DFT results

| Formula | Symmetry | Case | Functional | Remark | Atomic volume [Å³/atom] | measured |
|---|---|---|---|---|---|---|
| CaCu₂Si (calcium copper silicide) | R3̄m | - | PET-MAD-S 1.6 (machine-learned potential) | - | 18 | - |
| ScCuHfS₄ (scandium copper hafnium sulfide) | Imma | - | PET-OMAD-S (machine-learned potential) | - | 19 | - |
| Ir-Ag compound Ir₂Ag₅ | C2/m | - | DFT (PBEsol) | - | 16 | - |
| Rb₂CuAuC₄ (rubidium copper gold carbide) | Pmmm | - | DFT (r2SCAN) | - | 26 | - |
| Mg-Au-Sn compound MgAu₂Sn | Pm | - | DFT (r2SCAN) | - | 20 | - |
| Ba₂Bi₂O₇ (barium bismuth oxide) | Imma | - | DFT (PBEsol) | - | 16 | - |
| Mo6GeSi | Pm-3 | - | rev-vdW-DF2 | - | 15 | - |
| chalcopyrite CuInS2 | I-42d | +3% biaxial strain in the (001) plane | N12-SX | - | 22 | unstrained CuInS2 (I-42d): volume = 21.04 Å³/atom (diffraction) |
| Sr-Mg-Cu-Zn compound SrMgCu₂Zn₂ | P3̄m1 | - | r2SCAN+SOC | - | 19 | - |
| CsCl-type RhAl | - | - | PET-MAD-S 1.6 (machine-learned potential) | - | 13 | - |
| ordered BeZnTe₀.₅Se₁.₅ | Pm | under biaxial strain of -2% in the (100) plane | HSE12 | - | 21 | - |
| ordered Cd₀.₂₅Zn₀.₇₅S₀.₂₅Se₀.₇₅ | Cm | - | Stillinger-Weber (force field) | - | 23 | - |
| Sc-Ni-Ir compound Sc₄NiIr₃ | I4/mmm | - | DFT (r2SCAN) | - | 16 | - |
| Mg₂Sc₆O (magnesium scandium oxide) | Fm3̄m | - | PBEsol+U | - | 20 | - |
| Ca₂Pd₃Si (calcium palladium silicide) | R3̄m | - | optB88-vdW | - | 19 | - |
| Ga₄NP₂As | Cm | under biaxial strain of +2.4% in the (001) plane | BEEF-vdW | - | 20 | - |
| RbBrF | I4/mmm | - | PET-MAD-S 1.6 (machine-learned potential) | - | 27 | - |
| CsIS₃ | R3m | - | vdW-DF2 | - | 36 | - |
| 2H-AuAlO2 | P63/mmc | - | N12 | - | 11 | - |
| Ca₅VO₆ (calcium vanadium oxide) | C2/m | -1% strain applied along the [010] axis | DFT (PBEsol) | not the ground state | 13 | - |
| Pt-Cu compound Pt₃Cu₅ | R3̄m | - | HISS | - | 13 | - |
| LaPdCuZn | R3m | -3.6% biaxial strain in the (11-20) plane | hybrid DFT (HSE06) | - | 20 | - |
| AsBi₃P₂ | Cm | - | r2SCAN+D3(BJ) | - | 28 | - |
| Cd2AsP3 | C2 | - | DFT (r2SCAN) | - | 23 | - |
| AlO (aluminum oxide) | I4/mmm | - | DFT (PBEsol) | - | 13 | - |
| Ca₂Cu₂AsBi | Amm2 | - | HSEsol | - | 22 | - |
| GeSi₅ | Imm2 | +3% strain applied along the [001] axis | Tersoff (force field) | - | 21 | - |
| Cu-In compound Cu₂In | C2/c | under biaxial strain of -1.2% in the (010) plane | DFT (r2SCAN) | - | 15 | - |
| CaMgAsN3 | P21 | - | PET-OMat-S (machine-learned potential) | - | 14 | - |
| Ir2CoNi | I-4m2 | - | DFT (r2SCAN) | doubtful: a missing or small moment may come from starting with too little spin, or none | 12 | - |
| Ba2SnGe | Amm2 | +1.5% biaxial strain in the (001) plane | hybrid DFT (HSE06) | - | 37 | - |
| ordered In₀.₆Al₀.₄As₀.₆Sb₀.₄ | R3m | - | DFT (r2SCAN) | - | 29 | - |